Crystal  Symmetry  Case  Theory  Remark  Result  observed
Zr$_{2}$HfPb$_{3}$O$_{9}$  P3m1  +3% (0001) biaxial strain  SevenNet-l3i5 (machine-learned potential)  -  V/N 15.6 A^3/atom  -
Zr$_{2}$PbCaO$_{6}$  Pmm2  -  DFT (PBE)  -  E$_{f}$ -2.91 eV/atom  -
Co$_{3}$Rh  Cmmm  +1.6% (010) biaxial strain  DFT (LDA)  -  magnetic moment 1.38 μB/atom  -
hexagonal-diamond Ge  P63/mmc  -3% biaxial strain in the (0001) plane  PET-OMat-S (machine-learned potential)  -  V/N 22.7 A^3/atom  unstrained Ge (Fd-3m): volume 22.63 Å³/atom (diffraction)
InGaSe2  I222  -  PET-MAD-S 1.6 (machine-learned potential)  without LO-TO splitting  highest phonon wavenumber at q = 0 (without LO–TO splitting) 255 cm⁻¹  -
GaIn$_{3}$Se$_{3}$S  P3m1  -2% (0001) biaxial strain  MACE-MPA-0+D3(BJ) (machine-learned potential)  -  E$_{strain}$ 7.239 meV per atom; average in-plane normal stress (+ tensile, − compressive) -2.137 GPa  -
ScBiO$_{3}$  R$\bar{3}$c  -  WC  -  V/N 13.0 A^3/atom  ScBiO3 (C2): volume 13.73 Å³/atom (diffraction)
Nb4WSi  P4/mcc  -  DFT (r2SCAN)  doubtful: it includes the strain energy of another functional's geometry  E$_{f}$ -0.06 eV/atom  -
orthorhombic TiCaO$_{3}$  Pnma  uniaxially strained by +1% along [001]  WC  -  V/N 11.1 A^3/atom  unstrained TiCaO3 (Pnma): volume 11.18 Å³/atom (diffraction)
β-InSe  -  -  r2SCAN+rVV10+SOC  -  stiffness matrix element C13 11.83 GPa; stiffness matrix element C33 34.53 GPa; stiffness matrix element C44 8.86 GPa; ν$_{VRH}$ 0.271  -
NiLiMnFe  Pmmm  -  PW91  -  magnetic moment 1.75 μB/atom  -
CuAlSiSe4  I-4  +3% biaxial strain in the (001) plane  DFT (PBE)  -  frequency of the lowest Γ-point optical mode (negative values denote imaginary frequencies) 67.89 cm⁻¹  -
Sc$_{2}$GeSi  Amm2  ε$_{biax}$ = +1% in the (001) plane, all other strains zero  DFT (PBEsol)  -  DOS near E$_{F}$ (about ±0.2 eV) 0.514 states/eV per atom; avg. Fermi velocity v$_{F}$ 4.381 10⁵ m/s; E$_{strain}$ 2.809 meV per atom; average in-plane normal stress (+ tensile, − compressive) 2.586 GPa  -
Co2ZrSi2  I4/mmm  +1.5% shear strain between [100] and [001]  PET-OMAD-S (machine-learned potential)  -  E$_{strain}$ 1.066 meV per atom; shear stress σ$_{s}$ 1.714 GPa  -
HfGeO4  P-4m2  at 4 GPa  PBE0@PBE  -  calculated electronic band gap 3.20 eV  -
GaInSb$_{2}$  P3m1  at 0.5 gigapascals  PBEsol0  -  calculated electronic band gap 0.00 eV  Ga0.5In0.5Sb (alloy, F-43m) at ambient pressure: band gap 0.34 eV
MoW$_{3}$S$_{2}$Se$_{6}$  P3m1  uniaxially strained by -2% along [1$\bar{1}$00]  HSE06@PBE  -  calculated minimum direct energy gap 1.793 eV  -
Sn$_{4}$GeSi$_{7}$  Cm  uniaxially strained by -2% along [010]  r2SCAN+rVV10  -  DOS near E$_{F}$ (about ±0.4 eV) 0.133 states/eV per atom  -
Na3V5O14  P31m  -  PBE+U  -  largest single-site spin moment (m$_{max}$) 0.000 Bohr magnetons  -
alpha-GaPO$_{4}$  P3$_{1}$21  +2.4% (0001) biaxial strain  DFT (LDA)  -  calculated minimum direct energy gap 4.220 eV  unstrained GaPO4 (P3121): band gap 7.1 eV
PbHf  Pm$\bar{3}$m  -  DFT (PBE)  without LO-TO splitting  highest phonon wavenumber at q = 0 (without LO–TO splitting) 111 cm⁻¹  -
TiHfCr$_{2}$N$_{4}$  P2/m  +3.6% [100]/[010] shear strain  PET-OMat-S (machine-learned potential)  -  E$_{strain}$ 5.184 meV per atom; shear stress σ$_{s}$ 4.698 GPa  -
γ-Si$_{3}$N$_{4}$  Fd$\bar{3}$m  +0.5% (001) biaxial strain  DFT (PBE)  -  calculated minimum direct energy gap 3.272 eV  unstrained Si3N4 (c (cubic), Fd-3m): band gap 4.8 eV
TaYO$_{4}$  I$\bar{4}$m2  ε$_{biax}$ = +2.4% in the (001) plane, all other strains zero  rev-vdW-DF2  -  calculated minimum direct energy gap 2.925 eV  unstrained TaYO4 (C2/c): band gap 5.0 eV (transmittance)